tetragonal Pt<sub>3</sub>TaMg<sub>2</sub> (space group P4/mmm) | PET-MAD-S 1.6 (machine-learned potential) | volume 15.8 Å³ per atom
cubic SnRh<sub>3</sub> (space group Pm-3m) | DFT-PBEsol | volume 15.0 Å³ per atom
Cs2SnGeI6 (space group R3m), 2 + 2 superlattice | DFT-PBEsol | volume 42.9 Å³ per atom
A-type La<sub>2</sub>O<sub>3</sub> | MACE-MPA-0 (machine-learned potential) | volume 16.5 Å³ per atom [measured: La2O3 (Ia-3): volume = 18.62 Å³/atom (diffraction)]
tetragonal CoRuTiSc (space group P4mm) | DFT-r2SCAN | volume 14.9 Å³ per atom
hexagonal Ir<sub>2</sub>Ti<sub>2</sub>SiGe (space group P-6m2) | DFT (LDA) | volume 14.2 Å³ per atom
orthorhombic Sn<sub>2</sub>In<sub>4</sub>AgLiSr<sub>2</sub> (space group Amm2), (1,1) superlattice | PET-OMat-S (machine-learned potential) | volume 27.5 Å³ per atom
cubic CdMg<sub>3</sub>Ca<sub>4</sub> (space group Im-3m) | DFT-PBEsol | volume 29.2 Å³ per atom
Y2PdAl (space group Amm2) | PET-OMat-S (machine-learned potential) | volume 23.8 Å³ per atom
orthorhombic Ni<sub>2</sub>Cr<sub>2</sub>WMo (space group Imm2), (1,1) superlattice | PET-OMat-S (machine-learned potential) | volume 12.6 Å³ per atom
KZrO3 (space group C2/m) | DFT-PBEsol | volume 14.3 Å³ per atom
orthorhombic Ga<sub>2</sub>Zr<sub>6</sub>CN (space group Amm2), (2,2) superlattice | SevenNet-0 (machine-learned potential) | volume 17.6 Å³ per atom
trigonal Sn<sub>3</sub>Ni<sub>2</sub> (space group P-3m1) | DFT-r2SCAN | volume 19.0 Å³ per atom
orthorhombic CuPdTi<sub>2</sub>Hf<sub>2</sub> (space group Cmmm), (1,1) superlattice | MACE-MPA-0 (machine-learned potential) | volume 17.5 Å³ per atom
tetragonal CuPd<sub>2</sub>Hf (space group P4/mmm) | DFT-PBEsol | volume 15.2 Å³ per atom
cubic Mo<sub>3</sub>Ta (space group Fm-3m) | PET-OMAD-S (machine-learned potential) | volume 15.8 Å³ per atom